Calculated properties

[DFT (r2SCAN)] LaYIr2As2 (space group Imm2, orthorhombic), (1,1) superlattice: calculated energy gap = 0.00 eV
[hybrid DFT (HSE06)] BaCa2SnO (space group P4/mmm, tetragonal): calculated energy gap = 0.00 eV
[DFT (LDA)] Mn2SSe2, isolated sheet, two monolayers in the same orientation, selenium above sulfur: net magnetic moment μ = 1.23 μB/atom
[HSE06+D3(BJ)] Po3P2 (space group R-3m, rhombohedral): calculated energy gap = 0.00 eV
[WC] CsKRuI6 (space group F-43m, cubic), (1,1) superlattice: net magnetic moment μ = 0.22 μB/atom
[DFT (r2SCAN)] TiNi5 (space group Cmmm, orthorhombic): cell length a = 3.530 Å, lattice constant b = 10.57 Å, unit-cell parameter c = 3.562 Å, density ρ = 8.534 g/cm³, mean nearest-neighbor separation = 2.472 Å, mean interatomic distance between nickel and its 12 nearest neighbouring atoms = 2.500 Å
[HSE06+D3(BJ)] SnHgSe2, sheet, two layers, parallel, Se over a hollow: calculated lowest direct bandgap = 0.318 eV
[DFT (PBEsol)] TbYCuInC (space group Pmmm, orthorhombic), (1,1) superlattice: density of states within about 0.4 eV of the Fermi energy = 1.790 states/eV per atom, degree of spin polarisation around E_F = -60.85 %, highest spin moment of any atom = 5.884 μ_B
[WC] CdCoNiIn (space group F-43m, cubic) (remark: not the ground state): net magnetic moment μ = 0.17 μB/atom
[DFT (r2SCAN)] Ti4CrWAl2Ga2 (space group Pm, monoclinic), (4,4) superlattice (remark: doubtful: differences from other cells or methods may come from unequal k-meshes, smearings or other settings): net magnetic moment μ = 0.29 μB/atom
[vdW-DF2] FrCsPtH2 (space group P4/nmm, tetragonal), (4,4) superlattice: calculated energy gap = 1.07 eV
[PET-OMat-S (machine-learned potential)] La2Ni4InPb (space group P2/m), 2 + 2 superlattice: bulk modulus K = 73 GPa
[PET-OMAD-S (machine-learned potential)] Cu6TiIn (space group Pmm2), 1 + 1 superlattice: bulk modulus K = 132 GPa
[HLE17] germanium(IV) selenide (space group I-42d, tetragonal): calculated energy gap = 1.99 eV; vs measured: GeSe2 (amorphous): optical gap = 2.25 eV
[DFT (PBEsol)] MgLaNdCoCd (space group Pmmm, orthorhombic), (1,1) superlattice: density ρ = 6.187 g/cm³, mean nearest-neighbor separation = 2.719 Å, cell length a = 4.967 Å, lattice constant b = 5.043 Å, unit-cell parameter c = 5.130 Å, mean interatomic distance between lanthanum and its 2 nearest neighbouring atoms = 2.565 Å
[PET-OMat-S (machine-learned potential)] ordered PdAl0.5Ga0.5 (space group P4/mmm, tetragonal), (1,1) superlattice: bulk modulus K = 134 GPa
[DFT (PBEsol)] HfZrCu2Sn4 (space group P4mm, tetragonal): V/N = 19.4 Å^3/atom
[r2SCAN-L] CdTi2C (space group R-3m, rhombohedral): optical reflectivity at a wavelength of 589 nm = 48.13 %, n(589 nm) = 2.824, extinction coefficient κ (λ = 589 nm) = 2.675, n(193 nm) = 1.040, extinction coefficient κ (λ = 193 nm) = 2.233
[DFT (r2SCAN)] matlockite-type BaFI: calculated energy gap = 4.51 eV
[SevenNet-0 (machine-learned potential)] scandium sesquitelluride (space group I41md, tetragonal): V/N = 45.2 Å^3/atom; vs measured: Sc2Te3 (Fddd): volume = 29.41 Å³/atom (298 K, diffraction)
[optPBE-vdW] ZrTaNbMoS8 (space group Cm, monoclinic), (1,1) superlattice: density of states within about 0.4 eV of the Fermi energy = 0.541 states/eV per atom
[AM05] Ta2NiRh (space group Pmm2, orthorhombic), (1,1) superlattice: density of states within about 0.4 eV of the Fermi energy = 0.948 states/eV per atom
[r2SCAN+SOC] CdHgZn4Se2Te4 (space group C222), 1 + 1 superlattice (remark: doubtful: it includes the strain energy of another functional's geometry): formation energy = -0.41 eV/atom
[r2SCAN-L] CsCl-type NiMn: density of states within about 0.4 eV of the Fermi energy = 0.651 states/eV per atom, degree of spin polarisation around E_F = -52.59 %, highest spin moment of any atom = 3.645 μ_B